In₅AlP₄As₂ in #156 (in the unit cell of In₅AlP₄Sb₂) was studied in r²SCAN+D4, where its computed direct gap Eg,dir equals 0.377 eV.
Lu₂C₃N₆ in #167 was studied in RS-DDH, where its computed direct gap Eg,dir equals 6.423 eV.
KTlS₅ in #8 (in the unit cell of RbTlS₅) was studied in HLE16, where its computed direct gap Eg,dir equals 2.174 eV.
CaTa₂O₆ in #123 was studied in HSEsol, where its computed direct gap Eg,dir equals 4.112 eV.
Within DD-RSH-CAM, KSc₂NbO₆ in #12 is found to have a computed direct gap Eg,dir of 6.356 eV.
Within PBEsol+D3, B2AsSb in P-4m2 (-0.75% uniaxial strain along [001]) is found to have a computed direct gap Eg,dir of 0.961 eV.
Mg₂AlTaO₆ in #225 was studied in DFT-HSE06, where its computed direct gap Eg,dir equals 3.135 eV.
Within DFT-HSE06, CdZnSe₂ in #160 (biaxial ε∥ = +1%, (0001) plane) is found to have a computed direct gap Eg,dir of 1.694 eV, an energy relative to the unstrained structure of 1.334 meV/atom and a direction-averaged in-plane stress σip (positive for tension) of 0.975 GPa. In the lab, unstrained CdZnSe2 (alloy, F-43m) shows a band gap of 2.1 eV (experimental value quoted from Adachi's 2009 compilation).
Within TM, CO2 in P42/mnm is found to have a computed direct gap Eg,dir of 6.920 eV.
FrInO₂ in #122 (+2% axial strain in the [100] direction) was studied in r²SCAN+D3(BJ)-ATM, where its computed direct gap Eg,dir equals 2.174 eV.
Within B1WC, BeLi₂SnS₄ in #82 is found to have a computed direct gap Eg,dir of 3.613 eV.
Within DFT-HSE06, BaZrS₃ in #65 is found to have a computed direct gap Eg,dir of 1.426 eV. In experiments on BaZrS3 (Pnma), the band gap is 1.92 eV (single crystal, 295 K, band-to-band photoluminescence).
Within GW (G0W0@HSE06), tetragonal BaO₂ (-4.5% biaxial strain parallel to (110), zero out-of-plane strain) is found to have a computed direct gap Eg,dir of 4.290 eV.
Within DFT-r2SCAN, Pb₂GaNbO₆ in #123 is found to have a computed direct gap Eg,dir of 1.528 eV.
Within DFT-HSE06, Rb₃KS₂ in #115 is found to have a computed direct gap Eg,dir of 2.999 eV.
rhombohedral BiFeO3 in R3c was studied in DFT-HSE06, where its computed direct gap Eg,dir equals 3.362 eV and its largest on-site spin moment equals 4.121 Bohr magnetons. Experiment gives it an ordered moment of 4.11 μB (rhombohedrally distorted perovskite, single crystal, for Fe).
Ge2C3 in I-4m2 (on the lattice of Si2C3) was studied in revTPSS, where its computed direct gap Eg,dir equals 0.713 eV.
CdMg3S2Te2 in Pm (+0.75% biaxial strain in the (001) plane) was studied in HISS, where its computed direct gap Eg,dir equals 2.245 eV.
Within HSE12, Cs₂AgIrCl₆ in #225 is found to have a computed direct gap Eg,dir of 2.699 eV.
Within BLYP, Cu2ScAlSe4 in I-42m (+1.5% biaxial strain in the (001) plane) is found to have a computed direct gap Eg,dir of 1.096 eV.
Within SCAN, HfTiO₄ in #109 (uniaxially strained by +3.6% along [001], zero transverse strain) is found to have a computed direct gap Eg,dir of 2.784 eV.
Within DFT-PBEsol, MgGa₂SiN₄ in #121 is found to have a computed direct gap Eg,dir of 2.995 eV.
Within HLE17, SnSiO₄ in #113 is found to have a computed direct gap Eg,dir of 2.503 eV.
Ga₂Si₄O₁₁ in #2 was studied in r²SCAN+rVV10, where its computed direct gap Eg,dir equals 4.265 eV.